Computed values

formula, symmetry, system, functional, remark, result, measured
ferberite (FeWO₄), -, -, DFT (PBEsol), -, density of states within about 0.4 eV of the Fermi level 0.476 states/eV per atom; spin polarisation near the Fermi level -99.70 %; largest spin moment on one atom 3.446 μB, "ordered moment = 4.75 μB (for Fe, at 30 K, by neutron diffraction, on a powder)"
Co-Ni-Zn compound Co₂Ni₈Zn, #12, -, hybrid DFT (HSE06), -, density of states within about 0.4 eV of the Fermi level 0.313 states/eV per atom; spin polarisation near the Fermi level -32.08 %; largest spin moment on one atom 2.158 μB, -
InSb2Te4, -, "neutral Te-on-In antisite in a sheet, 28-atom cell", DFT (PBEsol), -, density of states within about 0.4 eV of the Fermi level 0.422 states/eV per atom, -
(001)-oriented BaNCOI surface, #62, 17.7 Å thick film, DFT (LDA), doubtful: it includes the strain energy of another functional's geometry, surface energy 0.44 J/m2, -
ZrMo2O8, C2/m, -, OFR2, doubtful: it relaxed to a cell whose proportions differ from the given one's by over 8%, median energy of the optical transitions 6.201 eV, -
Ta₄N₅ (tantalum nitride), #87, "B-on-N substitution (B_N) (5-fold site), sublattice concentration 1/20", DFT (r2SCAN), -, lattice constant a 6.891 Å; lattice constant c 4.271 Å; mean distance from the doped site to its 5 nearest neighbours 2.170 Å; change in volume per atom 0.892 %, -
Fe-Cu-Al compound FeCu₂Al₄, #166, -, rMS-RPBEl, doubtful: it includes the strain energy of another functional's geometry, energy of formation -0.27 eV/atom, -
Ba₅Ta₄O₁₅ (barium tantalum oxide), #164, "Hf-on-Ba substitution (Hf_Ba) (site 1 of 3), sublattice concentration 1/5", hybrid DFT (HSE06), -, substitution energy 4.04 eV, -
(111)-oriented bcc Sr surface, -, 13.5 Å thick film, r2SCAN+rVV10, -, density of states within about 0.2 eV of the Fermi level 1.541 states/eV per atom, -
LaNi2Si2, P4/nmm, "(100) surface, 4.0 Å film", hybrid DFT (HSE06), doubtful: it includes the strain energy of another functional's geometry, surface energy 1.44 J/m2, -
trigonal K₂GeF₆, -, -, DFT (PBEsol), -, volume 14.2 Å³/atom, volume = 14.13 Å³/atom (diffraction)
Ir-Sn compound IrSn, #164, "Be-on-Sn substitution (Be_Sn), sublattice concentration 1/18", hybrid DFT (HSE06), -, substitution energy 1.16 eV, -